{"compound": "ordered Zr₀.₅Ti₀.₅NbN₂", "space_group": "#160", "system": "+2% biaxial strain in the (0001) plane", "method": "r2SCAN meta-GGA", "theoretical bandgap energy [eV]": 0.00}
{"compound": "CsK4", "space_group": "C2/m", "method": "DFT-LDA", "theoretical bandgap energy [eV]": 0.00}
{"compound": "SnGeO2", "space_group": "P4/nmm", "system": "+1.5% biaxial strain in the (001) plane", "method": "mBJ", "theoretical bandgap energy [eV]": 1.61}
{"compound": "HfZrMo2Si2", "space_group": "Pmc21", "system": "+1.6% biaxial strain in the (001) plane, other dimensions held", "method": "r2SCAN meta-GGA", "theoretical bandgap energy [eV]": 0.00}
{"compound": "ordered Al₀.₅Ga₁.₅O₃", "space_group": "#146", "system": "+0.8% biaxial strain in the (10-10) plane", "experimental value": "Al0.5Ga1.5O3 (alloy, monoclinic beta, C2/m): band gap = 5.15 eV (film, XPS energy loss onset)", "method": "HSE06@PBE", "theoretical bandgap energy [eV]": 4.94}
{"compound": "RbAgO", "space_group": "#139", "system": "on the lattice of CsAgO", "method": "PBEsol+D3", "theoretical bandgap energy [eV]": 1.33}
{"compound": "ordered Sn₀.₅Si₀.₅O₂", "space_group": "#7", "system": "+2% biaxial strain in the (001) plane", "method": "HSE06@PBE", "theoretical bandgap energy [eV]": 4.25}
{"compound": "ordered In₀.₂₅Ga₀.₇₅Se₀.₇₅S₀.₂₅", "space_group": "#156", "system": "+2% biaxial strain in the (0001) plane, other dimensions held", "method": "PBE+D3(BJ)", "theoretical bandgap energy [eV]": 0.44}
{"compound": "germanium monoselenide", "space_group": "#194", "experimental value": "GeSe (orthorhombic, Pnma): band gap = 1.16 eV", "method": "DFT-LDA", "theoretical bandgap energy [eV]": 0.00}
{"compound": "In2GaAlO6", "space_group": "P-6m2", "system": "+4.5% shear strain between [0001] and [11-20]", "method": "PW91", "theoretical bandgap energy [eV]": 1.40}
{"compound": "La₃Ti₂N₃O₄", "space_group": "#119", "system": "-3% biaxial strain in the (001) plane", "method": "DFT (PBE)", "theoretical bandgap energy [eV]": 1.19}
{"compound": "ordered MgS₀.₈Se₀.₂", "space_group": "#119", "method": "HSE06 hybrid DFT", "theoretical bandgap energy [eV]": 4.03}